[DFT-r2SCAN] Mo3CrRh6 (P21/m): formation energy from the elements = -0.20 eV per atom
[DFT-r2SCAN] MoPd₃Zr₄ (P4/mmm, tetragonal): average volume per atom = 18.6 Å³/atom
[DFT-r2SCAN] Zr2AuO (Cmcm): formation energy from the elements = -1.64 eV per atom
[r2SCAN+rVV10] AsAt₃Zn₃ (Pm, monoclinic): mean Zn Bader volume = 17.4 Å³, mean As Bader volume = 31.0 Å³, mean At Bader volume = 47.2 Å³
[r2SCAN shifted to the HSE06 gap with spin–orbit coupling] Tl2Ca3Br8 (C2/m): direct absorption onset at α = 1 μm⁻¹ = 4.53 eV, theoretical offset of the absorption onset above the band gap = 0.02 eV, direct absorption onset at α = 10 μm⁻¹ = 4.71 eV, direct optical absorption coefficient α at λ = 589 nm = 0.00 per μm, ideal PCE at 0.5 μm absorber thickness (direct transitions only) = 0.0 %
[DFT-r2SCAN] Ca₂NiPt₄Sb₃ (P4̄m2, tetragonal): absolute value of the spin moment μ_S at the Ni site (SOC included) = 0.87 Bohr magnetons
[DFT-HSE06] ScAlTe3 (Ama2): theoretical minimum direct band gap = 1.40 eV, theoretical band gap including spin-orbit coupling = 1.18 eV, theoretical smallest direct gap including spin–orbit coupling (SOC) = 1.20 eV
[DFT-r2SCAN] Ba₃Pt₂Zn₃ (Cmcm, orthorhombic): mean Ba Bader volume = 29.3 Å³, mean Pt Bader volume = 32.5 Å³, mean Zn Bader volume = 24.4 Å³
[DFT-r2SCAN] CuHfPtSc (F4̄3m, cubic): D(E_F) with spin-orbit interaction = 0.62 per eV per atom, cohesive energy E_c including the spin-orbit interaction = 5.48 eV per atom
[r2SCAN+rVV10] Fr2SeI4 (I4/mmm): shortest Se–I bond length = 2.83 Å, shortest Fr–I bond length = 3.94 Å
[r2SCAN+rVV10] C11H9ClN2 (P-1): average volume per atom = 9.8 Å³/atom [experiment: volume 10.29 Å³/atom (119 K, diffraction)]
[r2SCAN+rVV10] At₆Cs₂GdLi (Fm3̄m, cubic): electron occupation of the 6p subshell per astatine atom = 5.5, normalized first moment of the occupied At 6p projected density of states about the VBM = -1.41 eV